Computed values

[HSE06@PBE] antifluorite dilithium oxide, ε_biax = +1.6% in the (111) plane: calculated lowest direct bandgap = 6.867 eV
[PBE] 4H-SiC in P63mc, at 7.5 GPa: calculated lowest direct bandgap = 3.368 eV [experiment: SiC (3C, F-43m) at ambient pressure: smallest direct gap = 6.0 eV (298 K)]
[HSE06@PBE] silver metasilicate in Cmcm, orthorhombic: calculated lowest direct bandgap = 2.327 eV
[HSE06@PBE] monoclinic dilithium carbonate, ε_biax = +2.4% in the (001) plane, all other strains zero: calculated lowest direct bandgap = 7.251 eV [experiment: unstrained Li2CO3 (C2/c): optical gap = 7.5 eV (roughly, between 7.1 and 7.6 eV by the onset's assumed shape, at 295 K, by reflection electron energy loss spectroscopy)]
[PBE] ordered Ge₁.₅Si₁.₅N₄ in Imm2, orthorhombic, under +1.5% shear between [001] and [010]: calculated lowest direct bandgap = 2.077 eV
[revTPSS] ordered Mg₀.₆₂₅Zn₀.₃₇₅S₀.₅Se₀.₅ in Cm, monoclinic: calculated lowest direct bandgap = 2.121 eV
[PBE0] ordered Hf₀.₅Ti₀.₅O₂ in Pmmm, orthorhombic, uniaxial [010] strain of -1.5%: calculated lowest direct bandgap = 4.217 eV
[B3LYP] NaScF4 in R-3m: calculated lowest direct bandgap = 8.905 eV